RhAgRb2H6 (No. 164), -4.5% equibiaxial strain in (0001); DFT-r2SCAN; lowest optical phonon at the zone centre (negative if imaginary) 37.19 cm⁻¹; mean electronic relative permittivity 3.597; long-wavelength refractive index (mean over directions) 1.897; birefringence (extraordinary less ordinary index) 0.394
SbTe3Se2 (Pm); DFT-PBEsol; density of states within about 0.4 eV of the Fermi level 0.420 states/eV per atom; highest zone-centre vibration of the computed cell 162.2 cm⁻¹
Al3InP2Sb2 (No. 115); DFT-HSE06; mean electron effective mass 0.31 electron masses
TaTiC (No. 11); DFT-r2SCAN; density of states within about 0.2 eV of the Fermi level 0.708 states/eV per atom; Drude plasma energy (mean over directions) 3.266 eV; resistivity times mean free path, ρλ (mean over directions) 14.72 10⁻¹⁶ Ω m²
Al3AgCu2O6 (No. 12); DFT-PBEsol; shear modulus (Hill average) 76.71 GPa; Young's modulus (Hill average) 201.1 GPa; highest zone-centre vibration of the computed cell 737.5 cm⁻¹; energy of mixing from CuAlO2 and AgAlO2 in the R-3m structure 12.71 meV/atom; Poisson's ratio (Hill average) 0.311; longitudinal speed of sound in a polycrystal 7.095 km/s
Ca4P2O (No. 139); DFT-r2SCAN; volume 21.8 Å³ per atom
VIr3 (Pm-3m), at 6 GPa; HSE12+SOC; volume 13.4 Å³ per atom [experimental value: VIr3 (Pm-3m) at ambient pressure: volume = 13.83 Å³/atom (diffraction)]
Zn2Be2Se3Te (No. 160); DFT-HSE06; formation energy -0.73 eV per atom
iridium monoboride (No. 194); MS2; calculated band gap 0.00 eV
AlBNP (No. 26), +3% equibiaxial strain in (100); DFT-HSE06; calculated smallest direct gap 1.766 eV
ScIn2N3 (Imm2); DFT-PBEsol; formation energy -0.58 eV per atom
InNi5 (No. 65); DFT-r2SCAN; lowest optical phonon at the zone centre (negative if imaginary) 130.8 cm⁻¹
Ge7Si (No. 8); DFT (LDA); calculated band gap 0.23 eV
SnSi5C6 (P-4m2); DFT-PBEsol (remark: without LO-TO splitting); highest zone-center phonon frequency 894 cm⁻¹
osmium monoboride (No. 187); TM; density of states within about 0.2 eV of the Fermi level 0.258 states/eV per atom; mean Fermi velocity 7.499 10⁵ m/s
KAsF6 (R-3), +3% uniaxial strain along [0001]; mTASK; calculated band gap 8.24 eV
SnTi3CGe3 (P3m1); SevenNet-0 (machine-learned potential); volume 18.4 Å³ per atom
Al2PtNb (No. 123), -0.75% [001] uniaxial strain; DFT-HSE06; volume 15.4 Å³ per atom
BiCu3Se4 (No. 215); DFT-HSE06 (remark: doubtful: it includes the strain energy of another functional's geometry); formation energy -0.23 eV per atom
OBr2 (No. 141); HSE06+D3(BJ); calculated smallest direct gap 1.947 eV
CdLiRbS2 (No. 156); DFT-r2SCAN; calculated band gap 2.04 eV
VHf3C4 (No. 221); PET-OMAD-S (machine-learned potential); lowest optical phonon at the zone centre (negative if imaginary) 124.0 cm⁻¹
Mg2Pd2Al (Immm); PET-OMAD-S (machine-learned potential); lowest optical phonon at the zone centre (negative if imaginary) 66.11 cm⁻¹
tetragonal yttrium dicarbide, +1% equibiaxial strain in (001); SOGGA; calculated band gap 0.00 eV [experimental value: unstrained YC2 (CaC2 type (C11a), body-centred tetragonal, I4/mmm): band gap = 0 eV (a metal, no gap)]
Ta3IrGa5 (P-62m); DFT-r2SCAN; volume 15.7 Å³ per atom
CoMn2Ge (No. 216), +1.5% [001] uniaxial strain; DFT-HSE06 (remark: without LO-TO splitting); highest zone-center phonon frequency 270 cm⁻¹
MgTi4C2P (No. 187); r²SCAN+SOC; density of states within about 0.2 eV of the Fermi level 0.639 states/eV per atom
MgRh5 (R32), +1.2% biaxial strain in the (0001) plane; DFT-r2SCAN; density of states within about 0.2 eV of the Fermi level 1.397 states/eV per atom; energy relative to the unstrained cell 4.858 meV/atom; mean in-plane stress, positive in tension 4.382 GPa
Co3IrSb4TeSe3 (R3); DFT-r2SCAN; hole mass (harmonic mean over directions) 0.359 m_e; highest zone-centre vibration of the computed cell 272.2 cm⁻¹; energy of mixing from Ir4Sb4TeSe3 and Co4Sb4TeSe3 in the R3 structure -1.149 meV/atom
AgMgCsTe2 (No. 119); TASK; mean electron effective mass 0.27 electron masses
ScSnRbF6 (No. 1); DFT-HSE06; calculated smallest direct gap 6.017 eV
Mg2CdZnSe2S2 (C2); PET-MAD-S 1.6 (machine-learned potential); volume 24.1 Å³ per atom